Calculated properties

With DFT (r2SCAN), we obtain for SrZn4 in Cmcm (NM calculation) a formation energy from the elements of -0.24 eV atom⁻¹.
With r2SCAN+rVV10, we obtain for Ti5Bi in P2_1/m a density ρ of 6.77 g/cm³, an E_hull (compound itself excluded from the hull) of 7 meV per atom, a cohesion energy of 4.65 eV atom⁻¹ and a total density of states (TDOS) at EF of 0.66 per eV per atom.
With DFT (r2SCAN), we obtain for Zr3TiZn4 in P4/mmm a formation energy from the elements of -0.30 eV atom⁻¹.
With DFT (r2SCAN), we obtain for the (311) spinel magnesium thioindate surface a surface energy σ of 0.61 J m-2.
Calculations on the (001) Sr3Ni2O6 surface in I4/mmm with DFT (r2SCAN) (remark: on (001), next to O and Sr) yield an activation barrier Ea for H2(ads) dissociation calculated with the r2SCAN functional of 0.46 eV, a dissociative adsorption barrier of gas-phase H2 (r2SCAN) of 0.372 eV and an ETS(H2 dissociation, r²SCAN) of 0.37 eV.
With r2SCAN+rVV10, we obtain for the (10-11) Ir3Se8 surface in R-3 a surface energy σ of 1.00 J m-2.
Calculations on YNi4B in P6/mmm with DFT (r2SCAN) yield an atomic volume of 12.2 Å³ per atom.
Calculations on CaNi2Zn3 in P6/mmm with r2SCAN+rVV10 yield a shear elastic modulus of 50 GPa and a Young's modulus (Y) of 130 GPa.
Calculations on CdZn3S4 in P-43m with DD-RSH-CAM with spin-orbit coupling yield a calculated band gap Eg of 3.57 eV. In experiments on Cd0.25Zn0.75S (alloy, P63mc), the band gap is 3.2 eV (film, optical absorption).
Calculations on PtAg24Sn7 in Imm2 with DFT (r2SCAN) yield an atomic volume of 18.5 Å³ per atom.
Calculations on the (101) surface of Sr3CaTi4O12 in P4/mmm with DFT (r2SCAN) yield a surface energy σ of 1.29 J m-2.
Calculations on K3TeF7 in P4/mbm with r2SCAN+rVV10 yield a formation energy from the elements of -2.65 eV atom⁻¹.